Simulation summary

NaLi3O2 [P-4m2] by hybrid DFT (HSE06) => mean electron mass 0.56 m_e
β-WB [Cmcm], +1% uniaxial strain along [001], other dimensions held by hybrid DFT (HSE06) (remark: without LO-TO splitting) => top optical phonon 644 cm-1
tetragonal PbTiO3 [P4mm], -1% uniaxial strain along [100] by DFT (r2SCAN) => volume 13 Å³/atom; vs lab value: unstrained PbTiO3 (P4mm): volume = 12.63 Å³/atom (diffraction)
Ga5SbAs4 [I-4] by HISS => elastic constant C13 51.11 GPa, elastic constant C33 122.0 GPa, elastic constant C44 62.46 GPa, Poisson's ratio (Hill average) 0.228, Vickers hardness (empirical estimate) 7.509 GPa, longitudinal speed of sound in a polycrystal 5.093 km/s
monoclinic zirconium(IV) selenide [P21/m] by HISS => volume 23 Å³/atom
orthorhombic C2HfSi [Pmn21] by DFT (PBEsol) => elastic Debye temperature 612.5 K
orthorhombic copper germanium sulphide [Imm2], uniaxial strain ε = -1.5% along [010] by MACE-MPA-0 (machine-learned potential) => energy relative to the unstrained cell 1.211 meV/atom, uniaxial stress, positive in tension -1.379 GPa
ZnWS4 [C2/c] by rVV10 => density 4.682 g/cm³, mean distance to the nearest neighbour 2.310 Å, lattice constant a 7.555 Å, lattice constant b 16.52 Å, lattice constant c 5.636 Å, β of the conventional cell 130.4 °
rhombohedral GaIr3Y2 [R-3m] by PET-OMat-S (machine-learned potential) => shear modulus (Hill average) 64.39 GPa, Young's modulus (Hill average) 170.5 GPa, elastic constant C11 274.6 GPa, elastic constant C12 93.95 GPa, elastic constant C13 108.8 GPa, elastic constant C33 278.7 GPa
tetragonal Cl5Cs2ISn [I4mm] by PBEsol+D3 => volume 33 Å³/atom
tetragonal VW2Zr [P4/mmm] by optPBE-vdW (remark: without LO-TO splitting) => top optical phonon 280 cm-1
HfSnGe2O8 [Imm2] by PET-MAD-S 1.6 (machine-learned potential) => volume 11 Å³/atom
rhombohedral AgCl6Ta [R-3], at p = 1.5 GPa by HISS => lowest optical phonon at the zone centre (negative if imaginary) 46.35 cm⁻¹
Cd2V2O7 [C2/m] by PET-OMAD-S (machine-learned potential) => shear modulus (Hill average) 26.33 GPa, Young's modulus (Hill average) 72.07 GPa, Poisson's ratio (Hill average) 0.368, longitudinal speed of sound in a polycrystal 5.166 km/s, transverse speed of sound in a polycrystal 2.358 km/s, elastic Debye temperature 328.4 K
orthorhombic HfN4V2W [Pmm2] by optB88-vdW => density of states within about 0.2 eV of the Fermi level 0.360 states/eV per atom
monoclinic CuP3Si2 [Cm] by optB86b-vdW => volume 18 Å³/atom
triclinic As6CdGe3MgZn [P1] by HSE12s => energy of mixing from MgZn2Ge3As6 and MgCd2Ge3As6 in the C2 structure 3.707 meV/atom
rhombohedral GeSSc2 [R-3m] by hybrid DFT (HSE06) => elastic Debye temperature 432.8 K
rhombohedral Al5As4In2P3 [R3m], uniaxial strain ε = -4.5% along [0001] by DFT (PBEsol) (remark: doubtful) => mean electronic relative permittivity 9.736, long-wavelength refractive index (mean over directions) 3.120
KNaN2Cl [C2/m] by DFT (r2SCAN) => density 2.087 g/cm³, mean distance to the nearest neighbour 2.084 Å, lattice constant a 14.26 Å, lattice constant b 3.976 Å, lattice constant c 7.078 Å, β of the conventional cell 95.13 °
tetragonal Ni4PdZn5 [P4/mmm] by DFT (PBEsol) => lowest optical phonon at the zone centre (negative if imaginary) 69.40 cm⁻¹, resistivity from phonons at 300 K (in the basal plane) 5.131 μΩ cm, resistivity from phonons at 300 K (along c) 3.432 μΩ cm, electron-phonon coupling constant λ 0.140, electrons' mean free path at 300 K 26.22 nm
hexagonal AlNi2Y [P63/mmc] by DFT (r2SCAN) => energy of formation -0.6 eV/atom
Zr3HfN4 [Pmm2] by hybrid DFT (HSE06) => theoretical band gap 0.0 eV
rhombohedral CdHgS2 [R3m], at p = 6 GPa by hybrid DFT (HSE06) (remark: without LO-TO splitting) => top optical phonon 330 cm-1
tetragonal IrPdSc2 [P4/mmm] by DFT (PBEsol) (remark: doubtful: differences from other cells or methods may come from unequal k-meshes, smearings or other settings; without LO-TO splitting) => top optical phonon 298 cm-1
monoclinic Ge4SiSn3 [Cm], at p = 1 GPa by DFT (PBEsol) => volume 26 Å³/atom
orthorhombic AsGa4NP2 [Pmm2], in the Ga4NP2Sb lattice by DFT (r2SCAN) => mean distance to the nearest neighbour 2.300 Å, mean distance from the As site to its 4 nearest neighbours 2.439 Å
orthorhombic yttrium orthoniobate [Cmmm] by DFT (r2SCAN) => hole mass (harmonic mean over directions) 2.252 m_e
tetragonal ClISr [P4/nmm] by PET-MAD-S 1.6 (machine-learned potential) => energy of formation -2.5 eV/atom
cubic boron nitride [F-43m], uniaxial strain ε = +1.2% along [001] by PBEsol+D3 (remark: without LO-TO splitting) => top optical phonon 1080 cm-1; vs lab value: unstrained BN (zinc blende, F-43m): highest zone-centre phonon = 1055 cm⁻¹ (UV Raman)
orthorhombic Au2Br6Ra [Immm] by DFT (PBEsol) => density 6.568 g/cm³, mean distance to the nearest neighbour 2.611 Å, lattice constant a 5.484 Å, lattice constant b 6.143 Å, lattice constant c 16.50 Å, mean distance from the Br site to its first shell of neighbours 2.603 Å
orthorhombic AgBaCaCd [Amm2] by vdW-DF2 => density of states within about 0.2 eV of the Fermi level 0.797 states/eV per atom, mean Fermi velocity 3.756 10⁵ m/s